Calculated properties

We ran DFT-r2SCAN on ScInN2 (space group P4/nmm) (-1.5% biaxial strain in the (001) plane) and found that its unit cell dimension a is 3.197 Å, its lattice parameter c is 9.300 Å, its mass density is 6.561 g/cc, its nearest-neighbor distance averaged over all atoms is 2.242 Å, its smallest first-neighbour distance of nitrogen is 2.222 Å and its longest center-to-vertex distance in the N coordination polyhedron is 2.384 Å.

We ran DFT-r2SCAN on Cu2In2Te3S (space group C2) and found that its bulk elastic modulus is 54 GPa.

We ran DFT-PBEsol on rock-salt calcium monotelluride (space group No. 225) and found that its cell volume per atom is 31.2 A^3/atom. Measurements on it find a volume of 31.93 Å³/atom (diffraction).

When In2AlN3 (space group No. 164) ((0001) in-plane biaxial strain of -2.4%) is calculated with DFT-r2SCAN, the cell volume per atom is 10.8 A^3/atom.

When SrCuAgTe2 (space group No. 119) is calculated with LDA (VWN), the calculated E_g is 0.39 eV.

When Cs2NaAsBr5Cl (space group No. 107) is calculated with DFT-PBEsol (remark: doubtful), the hole effective mass m_h* harmonically averaged over directions is 1.756 m_0.

When AsSeI (space group No. 11) is calculated with MACE-MPA-0+D3(BJ) (machine-learned potential), the cell volume per atom is 29.7 A^3/atom. In the lab, AsSeI (P21/c) shows a volume of 30.09 Å³/atom (diffraction).

We ran DFT-r2SCAN on BaCdBiH (space group No. 156) and found that its calculated E_g is 0.66 eV.

We ran DFT-HSE06 on Ga3NPBi (space group No. 1) and found that its calculated E_g is 0.00 eV.

We ran PBEsol+DMFT on Ti3Co2Ir3 (space group No. 189) and found that its maximum dynamically screened moment of a d shell in the paramagnetic state is 0.154 Bohr magnetons, its largest instantaneous d-shell magnetic moment is 1.579 Bohr magnetons and its ratio of the quasiparticle effective mass to the band mass is 1.176.

When Sc3CuIn2Al3 (space group P-62m) is calculated with PET-OMAD-S (machine-learned potential), the Hill-averaged shear modulus G_H is 46.87 GPa, the E_Hill is 118.0 GPa, the second-order elastic constant C11 is 127.9 GPa, the second-order elastic constant C12 is 58.38 GPa, the second-order elastic constant C13 is 56.48 GPa and the second-order elastic constant C33 is 135.7 GPa.

We ran r2SCAN+D4 on Ba2HgIn (space group No. 225) and found that its DOS near E_F (about ±0.2 eV) is 0.808 states/eV per atom and its Fermi velocity averaged over the Fermi surface is 4.597 10⁵ m/s.

We ran LDA+SOC on HfRuI6 (space group P-31m) (+1.5% biaxial strain in the (0001) plane) and found that its calculated E_g is 0.98 eV.

We ran DD-RSH-CAM on YInSc2Al2N6 (space group No. 8) (+1.5% [001]/[010] shear strain) and found that its calculated E_g is 2.48 eV.

We ran MACE-MPA-0 (machine-learned potential) on Mg2WCu3 (space group P4/mmm) and found that its lowest zone-centre optic mode frequency (negative when imaginary) is 77.40 cm^-1.

We ran rVV10 on Ge3Si (space group No. 51) ((010) in-plane biaxial strain of +1.5%) and found that its cell volume per atom is 23.8 A^3/atom.

When VSi5C6 (space group No. 156) is calculated with DFT-r2SCAN, the mass density is 3.453 g/cc, the nearest-neighbor distance averaged over all atoms is 1.890 Å, the unit cell dimension a is 3.085 Å, the lattice parameter c is 15.37 Å and the mean distance between the vanadium site and the 4 closest atoms is 1.963 Å.

We ran mBEEF on TiPd2Zn3 (space group P4mm) and found that its net magnetization is 0.12 μB/atom.

We ran DFT-PBEsol on TiTaSi2 (space group No. 10) (remark: without LO-TO splitting) and found that its maximum zone-center phonon frequency (no LO-TO splitting) is 382 cm^-1.

When Ta4InGeN2 (space group No. 187) is calculated with DFT-PBEsol, the cell volume per atom is 14.4 A^3/atom.

We ran PBEsol+D3 on BSi2P (space group No. 122) and found that its cell volume per atom is 15.2 A^3/atom.

We ran r2SCAN+rVV10 on Hf2TiS3Se3 (space group No. 146) and found that its ΔH_f is -1.61 eV per atom.

When SrGe2Br5Cl (space group No. 8) is calculated with DFT-r2SCAN, the mass density is 3.732 g/cc, the nearest-neighbor distance averaged over all atoms is 2.809 Å, the unit cell dimension a is 17.49 Å, the lattice parameter b is 4.183 Å, the lattice parameter c is 8.255 Å and the β (conventional cell) is 100.2 °.

When Sc2SbSe (space group No. 160) is calculated with mBEEF, the calculated E_g is 0.00 eV.

When Ca2Au2CoNiP4 (space group No. 21) is calculated with DFT-r2SCAN (remark: doubtful: two programs disagree under PBEsol), the largest atomic spin magnetic moment is 1.521 Bohr magnetons.

When Ba3Bi2 (space group No. 164) is calculated with DFT-PBEsol (remark: without LO-TO splitting), the maximum zone-center phonon frequency (no LO-TO splitting) is 96 cm^-1.

When Rh2Cu3 (space group I4/mmm) is calculated with HISS, the DOS near E_F (about ±0.2 eV) is 0.353 states/eV per atom, the spin polarization P close to the Fermi level is -32.14 % and the largest atomic spin magnetic moment is 1.429 Bohr magnetons.

We ran MACE-MPA-0 (machine-learned potential) on Sn3PbS2Se2 (space group No. 12) and found that its bulk elastic modulus is 49 GPa.

We ran DFT-PBEsol on MgNiZn (space group No. 74) (lattice fixed to that of MgIrZn) and found that its λ_ep is 0.244 and its conduction-electron mean free path at 300 K is 12.17 nm.

We ran r2SCAN0 on magnesium telluride (space group No. 160) (+1% equibiaxial strain in (0001), other strain components zero) (remark: doubtful: the k-mesh, or the interpolation on it, may be too coarse) and found that its calculated E_g (direct) is 4.120 eV. When unstrained MgTe (F-43m) is measured, the band gap is 3.5 eV (quoted in the Experimental column of Table 1).

When CsRbIn2O4 (space group No. 82) is calculated with MGGAC, the calculated E_g is 2.70 eV.

We ran RPA@r2SCAN on wurtzite mercuric sulfide (space group No. 186) and found that its energy relative to zinc blende is 1.50 meV/atom.